Computed values

crystal & symmetry & system & functional & remark & result & experiment \\
\hline
β1-Ni3Si & - & under biaxial strain of +2% in the (110) plane & PBEsol & - & density of electronic states g(E) within roughly 0.2 eV on either side of the Fermi level 0.572 states/eV per atom; ⟨vF⟩ 1.482 10⁵ m/s; E_strain 11.45 meV atom⁻¹; average in-plane stress (tensile positive) 8.621 GPa & - \\
TiLiLaO4 & P4/nmm & 9 GPa & PBEsol & - & volume per atom 11.7 Å3/atom & TiLiLaO4 (P4/nmm) at ambient pressure: volume = 12.28 Å³/atom (diffraction) \\
Pb6SiGeO2 & P4/mmm & - & PBEsol & - & volume per atom 23.9 Å3/atom & - \\
ordered Hg0.125Mg0.875S0.75Se0.25 & P3m1 & - & HSE06 & - & calculated minimum direct band gap 2.393 eV; directionally averaged hole effective mass (harmonic mean) 0.543 m₀ & - \\
TiRh & P4/mmm & - & PBEsol & - & volume per atom 14.4 Å3/atom & volume = 14.95 Å³/atom (diffraction) \\
CoAgF4 & Cmmm & - & CHGNet 0.3.0 (machine-learned potential) & - & volume per atom 14.0 Å3/atom & - \\
TaSbRh6 & P4/mmm & - & MACE-MPA-0 (machine-learned potential) & - & volume per atom 15.1 Å3/atom & - \\
AuPd3Mg4 & R-3m & - & r2SCAN & - & volume per atom 16.1 Å3/atom & - \\
SnScCl5 & Immm & - & r2SCAN & - & density ρ 2.654 g/cm3; average distance from each atom to its closest neighbor 2.517 Å; lattice parameter a 4.931 Å; lattice parameter b 8.318 Å; c-axis lattice parameter 10.40 Å; mean distance between the Cl site and its first-shell neighbors 2.481 Å & - \\
BiInRb2I6 & Fm-3m & - & M06-2X & - & calculated minimum direct band gap 2.732 eV; median ħω of optical transitions 5.460 eV & - \\
AlGa6P3As4 & Imm2 & - & vdW-DF2 & - & enthalpy of formation -0.40 eV atom⁻¹ & - \\
Cu2Cd2MgO5 & Cm & - & PBEsol+DMFT & not the ground state & long-time d-shell moment in the paramagnet (maximum over sites) 0.886 Bohr magnetons; largest unscreened (instantaneous) d-shell local moment 0.953 Bohr magnetons & - \\